Simulation summary

Within HSE06 hybrid DFT, CaPtPb2O6 (space group Cmmm) (uniaxial [100] strain of +1.5%) is found to have a volume of 13.9 Å³/atom.
Within DFT (PBEsol), LiVCoAl (space group F-43m) (+2.4% equibiaxial strain in (001)) is found to have a volume of 12.0 Å³/atom.
HfPd (space group Cmcm) was studied in r2SCAN meta-GGA, where its volume equals 18.5 Å³/atom.
Cu5Ge (space group Cmmm) was studied in r2SCAN+D3(BJ)-ATM, where its volume equals 11.9 Å³/atom.
Within DFT (PBEsol), HfTi2In3 (space group P-3m1) is found to have a volume of 19.7 Å³/atom.
Within MACE-MPA-0 (machine-learned potential), MgAg2SnTe4 (space group I-4) (uniaxial [100] strain of -1.2%) is found to have a volume of 34.6 Å³/atom.
MgHgBeS3 (space group Imm2) was studied in r2SCAN meta-GGA, where its volume equals 20.6 Å³/atom.
ScTiCu4In2 (space group P4/mmm) was studied in SCAN, where its volume equals 15.2 Å³/atom.
Within HSE06 hybrid DFT, Rb2LiBi (space group Cmcm) is found to have a volume of 41.6 Å³/atom.
Within r2SCAN+D3(BJ), Ag2HfWO6 (space group R-3) is found to have a volume of 12.1 Å³/atom.
Si4C3Ge (space group I-42m) was studied in r2SCAN meta-GGA, where its volume equals 12.5 Å³/atom.
Within MS-B86bl, GdIr2Ga2 (space group I4/mmm) (uniaxial [001] strain of +1%) is found to have a volume of 17.8 Å³/atom.
Within r2SCAN meta-GGA, LaRu2B2 (space group Fddd) is found to have a volume of 15.1 Å³/atom.
Sc3AlC (space group Cmmm) was studied in HSE06 hybrid DFT, where its volume equals 18.4 Å³/atom.
Within HISS+SOC, PoO2 (space group Fm-3m) (+2% equibiaxial strain in (001)) is found to have a volume of 13.6 Å³/atom. As measured, unstrained PoO2 (Fm-3m) has a volume of 14.93 Å³/atom (diffraction).
Ag2ZnSnS4 (space group I-4) (pressurized to 8 GPa) was studied in r2SCAN meta-GGA, where its volume equals 20.7 Å³/atom.
TiSe2 (space group P6_3mc) (+1.6% equibiaxial strain in (0001)) was studied in optB88-vdW, where its volume equals 23.3 Å³/atom. When unstrained TiSe2 (P-3m1) is measured, the volume is 21.60 Å³/atom (diffraction).
Cd2GaBiO6 (space group R3) was studied in DFT (PBEsol), where its volume equals 12.2 Å³/atom.
TaAs2 (space group P-1) was studied in r2SCAN meta-GGA, where its volume equals 18.1 Å³/atom.
Within r2SCAN meta-GGA, InAl3B2P6 (space group P3m1) is found to have a volume of 18.3 Å³/atom.
Within HSE06 hybrid DFT, Ag4TiTe3S (space group Cm) is found to have a volume of 28.0 Å³/atom.
ordered Rb2S0.5Se0.5 (space group P4/mmm) was studied in DFT (PBEsol), where its volume equals 39.8 Å³/atom.
YMgAl (space group Imma) was studied in HISS, where its volume equals 22.8 Å³/atom.
Within r2SCAN meta-GGA, RuPtO4 (space group Cmmm) is found to have a volume of 10.7 Å³/atom.
Sr2PtAl (space group R3m) (uniaxial [11-20] strain of -2%) was studied in r2SCAN meta-GGA, where its volume equals 34.0 Å³/atom.
RhCoAl2 (space group Fm-3m) was studied in DFT (PBEsol), where its volume equals 12.3 Å³/atom.
Within vdW-DF-cx, KAgF2 (space group P6_3/mmc) (+3% equibiaxial strain in (11-20)) is found to have a volume of 17.1 Å³/atom.
Zr2O (space group P-3m1) was studied in HSE06 hybrid DFT, where its volume equals 15.9 Å³/atom.
CaAg5 (space group F-43m) was studied in r2SCAN meta-GGA, where its volume equals 19.9 Å³/atom.
Within DFT (PBEsol), TaW4 (space group I4/mmm) is found to have a volume of 16.0 Å³/atom.
SrMgAu2Ge2 (space group P-3m1) was studied in DFT (PBEsol), where its volume equals 20.7 Å³/atom.
Within DFT-LDA, Al2S2Se (space group I41md) is found to have a volume of 23.1 Å³/atom.